DFT results

r²SCAN+SOC run on Na2PdS2 (Cmc21) finished: calculated largest eigenvalue gap in the neighborhood of the Fermi level = 1.186 eV, calculated E_gap (HOMO-LUMO) = 1.186 eV
vdW-DF2 run on CdZn2S3 (No. 186) finished: calculated largest eigenvalue gap in the neighborhood of the Fermi level = 1.381 eV, calculated E_gap (HOMO-LUMO) = 1.381 eV
DFT-HSE06 run on Cd3Hg3S2Te4 (No. 6), Cl_Te defect (site 2 of 4), 1 out of 8 finished: calculated largest eigenvalue gap in the neighborhood of the Fermi level = 0.311 eV, calculated E_gap (HOMO-LUMO) = 0.000 eV
DFT-HSE06 run on LiAgGa2Se4 (I-4), Te substituting for Se, 1 in 20 finished: calculated largest eigenvalue gap in the neighborhood of the Fermi level = 2.256 eV, calculated E_gap (HOMO-LUMO) = 2.256 eV [observed: undoped Li0.5Ag0.5GaSe2 (alloy, I-42d): band gap = 2.2 eV]
PBE0 run on Cs2SbSnH (P-1), Ti substituting for Sb, 1 in 6 finished: calculated largest eigenvalue gap in the neighborhood of the Fermi level = 1.490 eV, calculated E_gap (HOMO-LUMO) = 1.490 eV, total magnetic moment per cell = 3 μB, largest atomic spin magnetic moment = 1.874 μB
DFT-PBEsol run on GeSi4O10 (No. 22), v_Si^0 defect, simulation box of 30 atoms finished: calculated largest eigenvalue gap in the neighborhood of the Fermi level = 3.410 eV, calculated E_gap (HOMO-LUMO) = 3.410 eV
N12-SX run on Ga3Al4N7 (No. 12) finished: calculated largest eigenvalue gap in the neighborhood of the Fermi level = 3.570 eV, calculated E_gap (HOMO-LUMO) = 3.570 eV
r²SCAN+D4 run on Cu2HgSiSeTe3 (Cm), Zn substituting for Hg, 1 in 4 finished: calculated largest eigenvalue gap in the neighborhood of the Fermi level = 0.233 eV, calculated E_gap (HOMO-LUMO) = 0.233 eV
DFT-HSE06 run on SrLaAgSe3 (No. 12) finished: calculated largest eigenvalue gap in the neighborhood of the Fermi level = 1.637 eV, calculated E_gap (HOMO-LUMO) = 1.637 eV
r²SCAN0 run on GaAl3As4 (No. 121), v_As^0 defect, simulation box of 32 atoms (remark: doubtful) finished: calculated largest eigenvalue gap in the neighborhood of the Fermi level = 0.990 eV, total magnetic moment per cell = 0.500 μB, largest atomic spin magnetic moment = 0.049 μB [observed: undoped Ga0.25Al0.75As (alloy, F-43m): band gap = 2.0 eV (300 K, indirect, Schottky barrier photoresponse)]
DFT-HSE06 run on 2H-zinc monoselenide finished: calculated largest eigenvalue gap in the neighborhood of the Fermi level = 2.460 eV, calculated E_gap (HOMO-LUMO) = 2.460 eV [observed: band gap = 2.8 eV (wurtzite, 300 K, direct)]
DD-PBE0 run on ε-indium(II) selenide finished: calculated largest eigenvalue gap in the neighborhood of the Fermi level = 1.161 eV, calculated E_gap (HOMO-LUMO) = 1.161 eV [observed: band gap = 1.31 eV (4 K, near-band-edge photoluminescence peak)]
vdW-DF3-opt2 run on CN (Pnnm), Cl substituting for N, 1 in 16 finished: calculated largest eigenvalue gap in the neighborhood of the Fermi level = 0.762 eV, calculated E_gap (HOMO-LUMO) = 0.762 eV
DSH run on Cs2AcYS4 (No. 10), As_S defect (next to 2 Ac and 1 Y), 1 out of 16 (remark: doubtful) finished: calculated largest eigenvalue gap in the neighborhood of the Fermi level = 1.916 eV
DFT-HSE06 run on Rb2GeCl4Br2 (No. 139), S_Cl defect, 1 out of 16 finished: calculated largest eigenvalue gap in the neighborhood of the Fermi level = 2.215 eV, calculated E_gap (HOMO-LUMO) = 0.000 eV
r²SCANh run on CuZnP2O7 (No. 5), Cu_i^0 defect, simulation box of 33 atoms finished: calculated largest eigenvalue gap in the neighborhood of the Fermi level = 1.953 eV, calculated E_gap (HOMO-LUMO) = 0.141 eV, total magnetic moment per cell = 2 μB, largest atomic spin magnetic moment = 0.624 μB